Calculated properties

Compound & Symmetry & observed & Theory & Result \\
\hline
tetragonal Mn₃O₄ & I4₁/amd, tetragonal & saturation moment per atom 0.2643 μB (spinel, single crystal, magnetometry) & r2SCAN & net magnetic moment 0.00 μB per atom \\
orthorhombic Pd₂BiTlO₆ & Cccm, orthorhombic & - & r2SCAN+rVV10 & theoretical least direct gap 0.22 eV \\
tetragonal Ti₃Ac₂O₉ & P4/mmm, tetragonal & - & r2SCAN+U & formation energy -3.57 eV per atom \\
hexagonal AlP₃O₉ & P6̄c2, hexagonal & - & DD-r2SCANH & excess of the least direct gap over the band gap by DD-r2SCANH 0.28 eV \\